DFT results

According to rVV10, a P-for-Te substitution (PTe) (site 2 of 5) in TiPt4Se5Te5 (P3m1, #156) (6.67% P) has a lattice constant a of 3.930 Å, a lattice constant c of 27.34 Å, a mean distance from the doped site to its 3 nearest neighbours of 2.420 Å and a change in volume per atom of -1.167 %.
According to PBEsol, a Zn-for-Co substitution (ZnCo) in ZrIrCo4 (F-43m, #216) (1 in 16) has a lattice constant a of 6.704 Å, a mean distance from the doped site to its 6 nearest neighbours of 2.403 Å and a change in volume per atom of 0.560 %.
According to r²SCAN, a Sn-for-Bi substitution (SnBi) in Cu4BiP10 (R3m, #160) (1 in 4) has a lattice constant a of 7.313 Å, a lattice constant c of 17.77 Å, a mean distance from the doped site to its 6 nearest neighbours of 2.783 Å and a change in volume per atom of -0.478 %.
According to r²SCAN, a P-for-Te substitution (PTe) (site 1 of 2) in Cu2CdGeSTe3 (Cm, #8) (1 in 12) has a lattice constant a of 8.365 Å, a lattice constant b of 8.440 Å, a lattice constant c of 7.115 Å, a mean distance from the doped site to its 4 nearest neighbours of 2.349 Å and a change in volume per atom of -2.352 %.
At the HSE06 level, InGa2P2Sb (Cm, #8) shows a lattice constant a of 13.59 Å, a lattice constant b of 4.120 Å, a lattice constant c of 5.843 Å, a density of 4.910 g/cm³, a mean distance to the nearest neighbour of 2.442 Å and a β of the conventional cell of 115.1 °.
At the r²SCAN level, a W-for-Hf substitution (WHf) (next to 6 C) in HfZrCN (P3m1, #156) (1 in 8) shows a lattice constant a of 3.199 Å, a lattice constant c of 10.95 Å, a mean distance from the doped site to its 6 nearest neighbours of 2.237 Å and a change in volume per atom of -1.575 %.
At the r²SCAN level, As substituting for Cu in stannite Cu2ZnGeSe4 (I-42m) (1 in 8) shows a lattice constant a of 5.647 Å, a lattice constant c of 11.39 Å, a mean distance from the doped site to its 4 nearest neighbours of 2.617 Å and a change in volume per atom of 4.246 %.
According to r²SCAN, Ti3Ir2NiInAl2 (Amm2, #38) has a lattice constant a of 3.045 Å, a lattice constant b of 12.51 Å and a lattice constant c of 7.229 Å.
In experiments on VO2 (Pnma), a = 9.446 Å (quoted from Muller and Joubert, on the paper's own axes). At the r²SCAN level, paramontroseite VO2 shows a lattice constant a of 9.285 Å, a lattice constant b of 2.835 Å and a lattice constant c of 4.808 Å.
According to rVV10, V2CrS6 (P-1, #2) has a lattice constant a of 3.256 Å, a lattice constant b of 7.028 Å and a lattice constant c of 7.722 Å.
According to r²SCAN, Cd3S2Te (P6_3mc, #186) has a lattice constant a of 4.317 Å and a lattice constant c of 21.15 Å.
According to r²SCAN, HfCoNiGa (F-43m, #216) has a lattice constant a of 6.043 Å.
According to r²SCAN, a Ge-for-Sb substitution (GeSb) (site 2 of 2) in Al2PSb (R3m, #160) (1 in 8) has a lattice constant a of 4.079 Å, a lattice constant c of 40.58 Å, a mean distance from the doped site to its 4 nearest neighbours of 2.440 Å and a change in volume per atom of -1.642 %.
According to r²SCAN, Cd3S2Se (Immm, #71) has a lattice constant a of 3.908 Å, a lattice constant b of 5.538 Å and a lattice constant c of 11.74 Å.
According to r²SCAN, a Sn-for-Sb substitution (SnSb) in CaZnSbH (R3m, #160) (1 in 8) has a lattice constant a of 4.307 Å, a lattice constant c of 15.90 Å, a mean distance from the doped site to its 3 nearest neighbours of 2.657 Å and a change in volume per atom of -0.206 %.
When Hf2Ge (I4/mcm) is measured, a = 6.574, c = 5.361 Å (CuAl2 type). At the r²SCAN level, Hf2Ge (I4/mcm, #140) shows a lattice constant a of 6.596 Å, a lattice constant c of 5.294 Å, a density of 12.39 g/cm³, a mean distance to the nearest neighbour of 2.764 Å and a shortest distance between two atoms of 2.647 Å.
According to r²SCAN, Y2Pd6Sb3 (P31m, #157) has a lattice constant a of 7.667 Å and a lattice constant c of 4.444 Å.
According to HSE06, In2Al3P3As2 (Cm, #8) has a lattice constant a of 13.36 Å, a lattice constant b of 4.044 Å, a lattice constant c of 9.923 Å, a density of 3.933 g/cm³, a mean distance to the nearest neighbour of 2.426 Å and a β of the conventional cell of 119.3 °.
Experimentally, K2TiCl6 (Fm-3m) has a = 9.78 Å (cubic). According to r²SCAN, vacancy-ordered double perovskite K2TiCl6 (Fm-3m) has a lattice constant a of 9.821 Å.
According to r²SCAN, W3GaAl3Ge2 (C2, #5) has a lattice constant a of 4.829 Å, a lattice constant b of 8.356 Å and a lattice constant c of 6.673 Å.
At the r²SCAN level, IrNi2Sb6 (P-31m, #162) shows a lattice constant a of 6.671 Å and a lattice constant c of 5.040 Å.
At the r²SCAN level, a Cl-for-B substitution (ClB) (6-fold site) in Ru2B3 (P6_3/mmc, #194) (1 in 24) shows a lattice constant a of 2.949 Å, a lattice constant c of 12.78 Å, a mean distance from the doped site to its 6 nearest neighbours of 2.289 Å and a change in volume per atom of 2.873 %.
At the r²SCAN level, a Cl-for-F substitution (ClF) (site 1 of 3) in CaTiF5 (C2/c, #15) (1 in 20) shows a lattice constant a of 9.143 Å, a lattice constant b of 6.626 Å, a lattice constant c of 8.054 Å, a mean distance from the doped site to its 2 nearest neighbours of 2.443 Å and a change in volume per atom of 5.039 %.
At the r²SCAN level, V8Rh (I4/mmm, #139) shows a lattice constant a of 8.913 Å and a lattice constant c of 2.992 Å.